Simulation summary

crystal, space group, theory, remark, formation enthalpy [eV per atom], experiment
ScTi2InC, "P4/mmm, No. 123", SCAN, doubtful: it includes the strain energy of another functional's geometry, -0.72, -
CoSi2, I4/mcm, RPA@r2SCAN, -, -0.19, "CoSi2 (Fm-3m): formation enthalpy -98.7 kJ/mol (powder, 298 K, Knudsen effusion mass spectrometry)"
EuIr3B2, "P6/mmm, No. 191", r2SCAN, -, -0.66, -
Y3Ru2In, "P4/mmm, No. 123", r2SCAN, -, -0.47, -